First-principles data

V5O12 in C2, monoclinic by GGA-PBE → mean atomic volume 14 Å^3/atom
SbB3N4 in Pmm2, orthorhombic by GFN1-xTB (tight binding) → mean atomic volume 13 Å^3/atom
AgAsSe2 in R-3m, at 2 GPa by r²SCAN+D3(BJ) → mean atomic volume 20 Å^3/atom [experiment: AgAsSe2 (R-3m) at ambient pressure: volume 22.54 Å³/atom (diffraction)]
SnHgSeTe in Pmm2, orthorhombic by GGA-PBEsol → mean atomic volume 27 Å^3/atom
Bi2InGaO6 in R3, rhombohedral by MACE-MPA-0 (machine-learned potential) → mean atomic volume 14 Å^3/atom
Hf3NbN4 in Pm-3m, cubic by GGA-PBE → mean atomic volume 11 Å^3/atom
Sn2SSe in R-3m, at 2 GPa by PET-OMat-S (machine-learned potential) → mean atomic volume 25 Å^3/atom
Ru (ruthenium) in Fm-3m, cubic by GGA-PBEsol → mean atomic volume 13 Å^3/atom [experiment: Ru (P63/mmc): volume 13.57 Å³/atom (diffraction)]